{"compound": "rhombohedral C3Si5", "space_group": "R3m, rhombohedral", "method": "DFT-r2SCAN", "near-Fermi-level density of states (DOS, window half-width ≈ 0.2 eV) [states/eV per atom]": 0.152}
{"compound": "monoclinic YLuSi2O7", "space_group": "C2, monoclinic", "method": "DFT-PBEsol", "a-axis length [Å]": 6.802, "lattice constant b [Å]": 8.893, "lattice parameter c [Å]": 4.739, "density [g/cc]": 5.115, "mean NN distance [Å]": 1.742, "angle β between the conventional lattice vectors a and c [°]": 101.9}
{"compound": "tetragonal perovskite SrRuO3", "space_group": "I4/mcm, tetragonal", "system": "+1% biaxial strain in the (001) plane", "method": "DFT-PBEsol", "mean atomic volume [Å3/atom]": 12, "observed": "unstrained SrRuO3 (Pnma): volume 12.08 Å³/atom (diffraction)"}
{"compound": "rhombohedral AgCu2Al", "space_group": "R3m, rhombohedral", "method": "PET-OMat-S (machine-learned potential)", "ΔHf [eV per atom]": -0.1}
{"compound": "calcite-type NaNO3", "system": "-0.75% biaxial strain in the (0001) plane", "method": "PET-OMAD-S (machine-learned potential)", "strain energy [meV/atom]": 0.290, "average in-plane stress (tensile positive) [GPa]": -0.496}
{"compound": "C14 Be2V", "space_group": "P63/mmc", "method": "DFT-PBEsol", "ΔHf [eV per atom]": -0.2}
{"compound": "monoclinic ScTaO4", "space_group": "P21, monoclinic", "system": "+3% biaxial strain in the (100) plane", "method": "DFT-HSE06", "calculated smallest direct gap [eV]": 4.703}
{"compound": "tetragonal SrMg2N2", "space_group": "P4mm, tetragonal", "system": "-1.5% uniaxial strain along [100], other dimensions held", "method": "DFT-PBEsol", "conduction-band effective mass [mₑ]": 0.23}
{"compound": "cubic RbO4Cl", "space_group": "F-43m, cubic", "system": "+2.4% biaxial strain in the (001) plane", "method": "DFT-PBE", "mean atomic volume [Å3/atom]": 21, "observed": "unstrained RbO4Cl (F-43m): volume 18.65 Å³/atom (diffraction)"}
{"compound": "TiNb2N3", "space_group": "C2/m", "system": "-2.4% biaxial strain in the (001) plane", "method": "DFT-PBE", "near-Fermi-level density of states (DOS, window half-width ≈ 0.4 eV) [states/eV per atom]": 0.434, "strain energy [meV/atom]": 17.27, "average in-plane stress (tensile positive) [GPa]": -11.20}
{"compound": "triclinic ordered InSe0.25S0.75", "space_group": "P1, triclinic", "system": "+1.5% biaxial strain in the (001) plane, other dimensions held", "method": "DFT (LDA)", "calculated smallest direct gap [eV]": 1.315}
{"compound": "schiavinatoite (BNbO4)", "method": "DFT-r2SCAN", "minimum optical phonon frequency ω_min at the Γ point (imaginary modes negative) [cm^-1]": 150.4, "mean high-frequency relative permittivity": 5.465, "direction-averaged n(0)": 2.338, "refractive index difference ne − no": -0.013}
{"compound": "petedunnite (CaZnSi2O6)", "space_group": "C2/c", "method": "DFT-PBEsol", "mean atomic volume [Å3/atom]": 11, "observed": "volume 11.18 Å³/atom (diffraction)"}
{"compound": "orthorhombic InAgO", "space_group": "Cmme, orthorhombic", "method": "DFT (LDA)", "near-Fermi-level density of states (DOS, window half-width ≈ 0.4 eV) [states/eV per atom]": 0.126}
{"compound": "rhombohedral FeMn2SnO6", "space_group": "R3, rhombohedral", "method": "BLYP", "remark": "not the ground state", "ΔHf [eV per atom]": -1.5}
{"compound": "hexagonal ordered W0.25Mo0.75Ru", "space_group": "P-6m2, hexagonal", "method": "MACE-MPA-0 (machine-learned potential)", "minimum optical phonon frequency ω_min at the Γ point (imaginary modes negative) [cm^-1]": 42.71}
{"compound": "Pu2C3-type Y2C3", "system": "+1.5% biaxial strain in the (001) plane", "method": "DFT-r2SCAN", "density [g/cc]": 4.956, "mean NN distance [Å]": 1.794, "shortest C–neighbor distance in the first coordination shell [Å]": 1.327, "largest C–ligand distance in the first coordination shell [Å]": 1.336, "(001) out-of-plane strain [%]": -0.685, "observed": "Y2C3 (Pu2C3 type, I-43d): density 5.09 g/cm³ (X-ray density; prepared at 70 kbar, 1300 C, X-ray diffraction)"}
{"compound": "monoclinic InAlNSb", "space_group": "Cm, monoclinic", "method": "PET-MAD-S 1.6 (machine-learned potential)", "modulus of rigidity (Hill average) [GPa]": 24.70, "Young's modulus (Voigt–Reuss–Hill average) [GPa]": 64.34, "Voigt-Reuss-Hill Poisson ratio ν_VRH": 0.302, "polycrystalline longitudinal elastic wave velocity vl [km s⁻¹]": 3.900, "polycrystalline transverse sound velocity [km s⁻¹]": 2.076, "θD from the mean sound velocity [K]": 254.0}
{"compound": "InGa2B2As5", "space_group": "I-4m2", "method": "DFT-PBEsol", "C33 [GPa]": 154.7, "C44 [GPa]": 60.61, "Voigt-Reuss-Hill Poisson ratio ν_VRH": 0.250, "Vickers hardness predicted by an empirical model [GPa]": 7.659, "polycrystalline longitudinal elastic wave velocity vl [km s⁻¹]": 5.266, "polycrystalline transverse sound velocity [km s⁻¹]": 3.040}
{"compound": "ZnO", "space_group": "F-43m", "system": "-1.5% uniaxial strain along [111]", "method": "DFT-PBEsol", "calculated smallest direct gap [eV]": 0.562, "observed": "unstrained ZnO (zinc blende, F-43m): band gap 3.27 eV"}
{"compound": "orthorhombic LaLuO3", "space_group": "Pnma, orthorhombic", "system": "+1.6% biaxial strain in the (010) plane, other dimensions held", "method": "MACE-MPA-0 (machine-learned potential)", "strain energy [meV/atom]": 8.011, "average in-plane stress (tensile positive) [GPa]": 5.274}
{"compound": "tetragonal Sr2TiSnO6", "space_group": "I4/m, tetragonal", "system": "-1.2% biaxial strain in the (001) plane", "method": "DFT-PBE", "conduction-band effective mass [mₑ]": 0.62}
{"compound": "TiMo2WTe8", "space_group": "Pmm2", "system": "-1.5% biaxial strain in the (010) plane", "method": "rev-vdW-DF2", "near-Fermi-level density of states (DOS, window half-width ≈ 0.4 eV) [states/eV per atom]": 0.446, "strain energy [meV/atom]": 4.854, "average in-plane stress (tensile positive) [GPa]": -1.966}
{"compound": "Na2PdI6", "space_group": "I4/mmm", "method": "DFT-PBE", "mean atomic volume [Å3/atom]": 38}
{"compound": "trigonal ordered Ge0.5Sn0.5TiC", "space_group": "P3m1, trigonal", "method": "PW91", "near-Fermi-level density of states (DOS, window half-width ≈ 0.2 eV) [states/eV per atom]": 0.456}
{"compound": "trigonal ScGe2GaTe5", "space_group": "P3m1, trigonal", "method": "rVV10", "near-Fermi-level density of states (DOS, window half-width ≈ 0.2 eV) [states/eV per atom]": 0.422}
{"compound": "2H-SnS2", "space_group": "P-3m1", "system": "+0.75% shear strain between [11-20] and [0001]", "method": "PBE+D3(BJ)", "remark": "doubtful: the k-points may have missed a band edge, or a crossing of bands", "calculated band gap [eV]": 1.2, "observed": "unstrained SnS2 (hexagonal, P-3m1): band gap 2.3 eV"}
{"compound": "cubic LaGdB12", "space_group": "Fm-3m, cubic", "method": "MACE-MPA-0 (machine-learned potential)", "mean atomic volume [Å3/atom]": 10}
{"compound": "orthorhombic ordered Ta0.5Nb0.5RuCo", "space_group": "Imm2, orthorhombic", "method": "DFT-PBEsol", "mean atomic volume [Å3/atom]": 14}
{"compound": "tetragonal CaOsO2S", "space_group": "P4/mmm, tetragonal", "method": "MACE-MPA-0 (machine-learned potential)", "remark": "doubtful: it relaxed to a cell whose proportions differ from the given one's by over 8%", "modulus of rigidity (Hill average) [GPa]": 49.92, "Young's modulus (Voigt–Reuss–Hill average) [GPa]": 134.5, "C11 [GPa]": 267.9, "C12 [GPa]": 140.9, "C13 [GPa]": 69.34, "C33 [GPa]": 243.1}
{"compound": "purple plague (AuAl2)", "space_group": "Fm-3m, cubic", "system": "+0.5% uniaxial strain along [111]", "method": "DFT-r2SCAN", "calculated band gap [eV]": 0.0, "observed": "unstrained AuAl2 (Fm-3m): band gap 0 eV (a metal, no gap)"}
{"compound": "rhombohedral InGaO3", "space_group": "R3c, rhombohedral", "system": "+1.5% biaxial strain in the (11-20) plane", "method": "PET-MAD-S 1.6+D3(BJ) (machine-learned potential)", "mean atomic volume [Å3/atom]": 11, "observed": "unstrained InGaO3 (P63/mmc): volume 11.42 Å³/atom (diffraction)"}